Task: estimate the rVV10 result for rhombohedral BiI3.
Answer: heat of formation -0.44 eV atom⁻¹
Experiment gives it a formation enthalpy of -150.6 kJ/mol (298 K).

Q: What does LDA give for tetragonal LuAg2 [I4/mmm, No. 139]?
A: The heat of formation is -0.36 eV atom⁻¹.

Q: What does HSEsol give for tetragonal RhGa3 [P42/mnm, No. 136]?
A: The heat of formation is -0.58 eV atom⁻¹.
When it is measured, the formation enthalpy is -179.6 kJ/mol (powder, high-temperature direct synthesis calorimetry).

Q: What does vdW-DF2 give for EuGa2Se4 [Fddd]?
A: The heat of formation is -1.02 eV atom⁻¹.

Q: What does MS2 give for CsSbSe2 [P21/c]?
A: The heat of formation is -0.76 eV atom⁻¹.

Task: estimate the r2SCAN+rVV10 result for MnNi [P4/mmm].
Answer: heat of formation -0.29 eV atom⁻¹

Q: What does BEEF-vdW give for monoclinic Ba2B6O9(OH)4 [P21, No. 4]?
A: The heat of formation is -2.25 eV atom⁻¹.

Q: What does rVV10 give for MnP-type IrSi?
A: The heat of formation is -0.57 eV atom⁻¹.
Experimentally, IrSi (Pnma) has a formation enthalpy of -0.661 eV/atom (298 K).

Q: What does RPBE give for ZrB12 [Fm-3m]?
A: The heat of formation is -0.21 eV atom⁻¹.

Q: What does r2SCAN-L give for B31 RhGe?
A: The heat of formation is -0.50 eV atom⁻¹.
In experiments on it, the formation enthalpy is -110 kJ/mol (by direct synthesis calorimetry).

Q: What does r2SCAN+rVV10 give for orthorhombic BaBr2 [Pnma, No. 62]?
A: The heat of formation is -2.56 eV atom⁻¹.
Experiment gives it a formation enthalpy of -757.2 kJ/mol, or -2.616 eV/atom (quoted from a thermochemical compilation).

Q: What does r2SCAN give for hexagonal Sc5Ge3 [P63/mcm, No. 193]?
A: The heat of formation is -0.92 eV atom⁻¹.

Q: What does PBE0 give for tetragonal Na3WO4Cl [P4/nmm, No. 129]?
A: The heat of formation is -2.13 eV atom⁻¹.

Task: estimate the vdW-DF2 result for beta-CdTeO3.
Answer: heat of formation -1.25 eV atom⁻¹
When CdTeO3 (amorphous) is measured, the formation enthalpy is -618 kJ/mol.

Q: What does optB86b-vdW give for rhombohedral Li2WO4 [R-3, No. 148]?
A: The heat of formation is -2.38 eV atom⁻¹.
Experimentally, Li2WO4 (R-3) has a formation enthalpy of -1604 kJ/mol (trigonal).

Q: What does optB86b-vdW give for 3C-SiC [F-43m]?
A: The heat of formation is -0.27 eV atom⁻¹.
Measurements on it find a formation enthalpy of -65.3 kJ/mol, or -0.338 eV/atom (β, cubic, 298 K).

Q: What does r2SCANh give for orthorhombic Fe3Al2Si4 [Cmcm, No. 63]?
A: The heat of formation is -0.10 eV atom⁻¹.

Task: estimate the BLYP result for tetragonal BiCuOSe [P4/nmm, No. 129].
Answer: heat of formation -0.60 eV atom⁻¹

Q: What does MS2 give for La2Hf2O7 pyrochlore?
A: The heat of formation is -3.63 eV atom⁻¹.

Q: What does rev-vdW-DF2 give for L12 LaPd3 [Pm-3m, No. 221]?
A: The heat of formation is -0.82 eV atom⁻¹.

Q: What does PBE+D3 give for cubic GaN?
A: The heat of formation is -0.54 eV atom⁻¹.
Experimentally, GaN (P63mc) has a formation enthalpy of -37.7 kcal/mol (standard heat of formation extracted from N2 equilibrium pressure curve, equilibrium N2 pressure).

Q: What does PET-OMat (a learned potential that was trained on PBE), at its own relaxed structure and not DFT's give for monoclinic Li2CO3?
A: The heat of formation is -1.92 eV atom⁻¹.
When it is measured, the formation enthalpy is -1200 kJ/mol (thermochemical compilation).

Task: estimate the r2SCAN+D4 result for triclinic AgPd(IO3)3 [P-1, No. 2].
Answer: heat of formation -0.34 eV atom⁻¹

Q: What does revTPSS give for cubic Cd2Re2O7 [Fd-3m, No. 227]?
A: The heat of formation is -1.29 eV atom⁻¹.

Task: estimate the PET-OMATPES (a learned potential that was trained on r2SCAN), at its own relaxed structure and not DFT's result for rutile-type MnF2.
Answer: heat of formation -2.94 eV atom⁻¹
When it is measured, the formation enthalpy is -189 kcal/mol (single crystal, 298 K).

Q: What does r2SCAN give for alpha-BeCl2?
A: The heat of formation is -1.64 eV atom⁻¹.
When it is measured, the formation enthalpy is -494 kJ/mol, or -1.71 eV/atom (SiS2 type).

Q: What does PBE give for orthorhombic Li2CdGeS4 [Pmn21, No. 31]?
A: The heat of formation is -0.87 eV atom⁻¹.

Q: What does r2SCAN+U give for monoclinic CuF2?
A: The heat of formation is -1.88 eV atom⁻¹.
When CuF2 (P21/c) is measured, the formation enthalpy is -545.5 kJ/mol, or -1.885 eV/atom (single crystal, 298.15 K).

Q: What does r2SCAN give for anti-La2O3-type Mg3Sb2?
A: The heat of formation is -0.50 eV atom⁻¹.
In experiments on it, the formation enthalpy is -68.1 kcal/mol.

Q: What does r2SCAN+D3 give for RbCuZrS3 [Cmcm]?
A: The heat of formation is -1.50 eV atom⁻¹.

Q: What does rVV10 give for α-CuInSe2?
A: The heat of formation is -0.40 eV atom⁻¹.
When CuInSe2 (I-42d) is measured, the formation enthalpy is -200 kJ/mol.

Task: estimate the HSE06, corrected for spin-orbit coupling result for orthorhombic CaBi2 [Cmcm, No. 63].
Answer: heat of formation -0.58 eV atom⁻¹